Computed values

r²SCAN predicts that TeMoSe6 (space group Pmm2, no. 25) has a density of states within about 0.2 eV of the Fermi level of 0.598 states/eV per atom.
LDA gives Si (space group Ia-3) a volume of 18 Å³/atom. In the lab, Si (Ia-3) shows a volume of 18.26 Å³/atom (diffraction).
LDA predicts that rhombohedral germanium telluride (under uniaxial strain of +1% in the [11-20] direction) (remark: without LO-TO splitting) has a highest zone-center phonon of 133 cm-1. Measurements on unstrained GeTe (rhombohedral, R3m) find a highest zone-centre phonon of 123 cm⁻¹ (A1 mode, Raman).
HSE06@PBE gives MgCdZn2O4 (space group Pm) (+1% biaxial strain in the (100) plane) a calculated smallest direct gap of 2.318 eV.
PBE+D3 predicts that ordered Ge0.5Si0.5O2 (space group Pmn2_1, no. 31) (+1.5% [001]/[100] shear strain) has a hole mass (harmonic mean over directions) of 1.331 m_e.
GGA-PBEsol gives scandium tantalate (space group Cmmm, no. 65) a hole mass (harmonic mean over directions) of 2.167 m_e.
mBJ gives Al2BN3 (space group P3m1, no. 156) (at 2 gigapascals) an electron effective mass of 0.40 m_e.
r2SCANh gives cubic lead titanate (space group Pm-3m, no. 221) a calculated smallest direct gap of 2.626 eV.